{"formula": "tetragonal GaVZn₂", "sg": "P4/mmm, No. 123", "xc": "PET-OMat-S (machine-learned potential)", "volume [Å^3/atom]": 14.2}
{"formula": "cubic ScZn₃", "sg": "Pm-3m, No. 221", "xc": "r2SCAN+SOC", "volume [Å^3/atom]": 16.4}
{"formula": "orthorhombic AlGeSrZn₂", "sg": "Fmm2, No. 42", "xc": "PET-OMat-S (machine-learned potential)", "volume [Å^3/atom]": 21.0}
{"formula": "rhombohedral Bi₆O₁₂W", "sg": "R-3, No. 148", "xc": "DFT-PBEsol", "volume [Å^3/atom]": 15.1}
{"formula": "rhombohedral CoIr₃Sb₄Te₄", "sg": "R3, No. 146", "xc": "DFT-HSE06", "volume [Å^3/atom]": 21.5}
{"formula": "tetragonal GeSe", "sg": "I4/mmm, No. 139", "case": "at a pressure of 2 GPa", "xc": "r2SCAN+rVV10", "volume [Å^3/atom]": 22.1, "experiment": "GeSe (Pnma) at ambient pressure: volume 22.57 Å³/atom (diffraction)"}
{"formula": "rhombohedral CuLaPdZn", "sg": "R3m, No. 160", "xc": "DFT-HSE06", "volume [Å^3/atom]": 20.5}
{"formula": "rhombohedral PdSr₂Zn", "sg": "R3m, No. 160", "xc": "OFR2", "volume [Å^3/atom]": 32.4}
{"formula": "YMgAl4", "sg": "F-43m", "xc": "N12", "volume [Å^3/atom]": 19.1}
{"formula": "omega-phase Nb", "case": "+1.5% [1-100] uniaxial strain", "xc": "DFT-PBEsol", "volume [Å^3/atom]": 17.9, "experiment": "unstrained Nb (Im-3m): volume 18.56 Å³/atom (diffraction)"}
{"formula": "Ag2ZnSiS4", "sg": "Pc", "case": "-3% uniaxial strain along [001]", "xc": "MACE-MPA-0 (machine-learned potential)", "volume [Å^3/atom]": 21.3}
{"formula": "rhombohedral AgCu₃MgSn", "sg": "R3m, No. 160", "xc": "DFT-HSE06", "volume [Å^3/atom]": 16.0}
{"formula": "rhombohedral F₆FeLi", "sg": "R-3, No. 148", "xc": "DFT-r2SCAN", "volume [Å^3/atom]": 11.2}
{"formula": "CrO2", "sg": "Pa-3", "xc": "DFT-HSE06", "volume [Å^3/atom]": 8.8, "experiment": "CrO2 (P42/mnm): volume 9.50 Å³/atom (diffraction)"}
{"formula": "tetragonal AuCuSe₄SiZn", "sg": "I-4, No. 82", "xc": "DFT-r2SCAN", "volume [Å^3/atom]": 22.5}
{"formula": "orthorhombic ordered Sc₀.₂₅In₀.₅Al₀.₂₅N", "sg": "Cmmm, No. 65", "case": "-3% [001] uniaxial strain", "xc": "PET-MAD-S 1.6 (machine-learned potential)", "volume [Å^3/atom]": 11.0}
{"formula": "V4C3", "sg": "R-3m", "xc": "DFT-PBEsol", "volume [Å^3/atom]": 9.5}
{"formula": "rhombohedral ordered Cd₀.₂Zn₀.₈Se₀.₄Te₀.₆", "sg": "R3m, No. 160", "xc": "Stillinger-Weber (force field)", "volume [Å^3/atom]": 27.1}
{"formula": "rhombohedral As₂In₇P₂Sb₃", "sg": "R3m, No. 160", "xc": "DFT-r2SCAN", "volume [Å^3/atom]": 30.5}
{"formula": "ε-Au₃In", "case": "-3% [001] uniaxial strain", "xc": "PET-MAD-S 1.6 (machine-learned potential)", "volume [Å^3/atom]": 18.6, "experiment": "unstrained Au3In (Pmmn): volume 17.98 Å³/atom (diffraction)"}
{"formula": "orthorhombic BaI₃K", "sg": "Cmcm, No. 63", "xc": "DFT-r2SCAN", "volume [Å^3/atom]": 48.4}
{"formula": "tetragonal GeMgRb₂Te₄", "sg": "I-42m, No. 121", "case": "+1.6% biaxial strain parallel to (100)", "xc": "DFT-PBEsol", "volume [Å^3/atom]": 34.7}
{"formula": "A15-type GeV₃", "case": "+1.2% [110] uniaxial strain", "xc": "DFT-r2SCAN", "volume [Å^3/atom]": 13.3, "experiment": "unstrained GeV3 (Pm-3n): volume 13.48 Å³/atom (diffraction)"}
{"formula": "monoclinic As₂SbZn", "sg": "Cm, No. 8", "xc": "PET-OMAD-S (machine-learned potential)", "volume [Å^3/atom]": 21.6}
{"formula": "ZnS", "sg": "P63mc", "case": "at 2.5 GPa", "xc": "DFT-PBEsol", "volume [Å^3/atom]": 18.7, "experiment": "ZnS (10-layer polytype, P63mc) at ambient pressure: volume 19.76 Å³/atom (diffraction)"}
{"formula": "monoclinic Ge₃Se₆Sn₂", "sg": "C2, No. 5", "xc": "DFT-PBEsol", "volume [Å^3/atom]": 24.0}
{"formula": "monoclinic ClF", "sg": "P2₁/c, No. 14", "case": "at a pressure of 3 GPa", "xc": "HSE06+D3", "volume [Å^3/atom]": 17.0}
{"formula": "tetragonal As₂GePb", "sg": "I-42d, No. 122", "xc": "optB86b-vdW", "volume [Å^3/atom]": 26.1}
{"formula": "tetragonal BaCuSn₃", "sg": "I4mm, No. 107", "case": "-1% biaxial strain parallel to (100)", "xc": "DFT-r2SCAN", "volume [Å^3/atom]": 26.7}
{"formula": "orthorhombic BiSb₃Ti₄Zr₄", "sg": "Amm2, No. 38", "xc": "PET-OMat-S (machine-learned potential)", "volume [Å^3/atom]": 21.6}
{"formula": "monoclinic Ac₃Cs₂KTe₆", "sg": "C2/m, No. 12", "xc": "PET-MAD-S 1.6 (machine-learned potential)", "volume [Å^3/atom]": 44.0}
{"formula": "orthorhombic As₅Ga₄In₂P", "sg": "Pmm2, No. 25", "case": "-3.6% [001] uniaxial strain", "xc": "DFT-HSE06", "volume [Å^3/atom]": 23.9}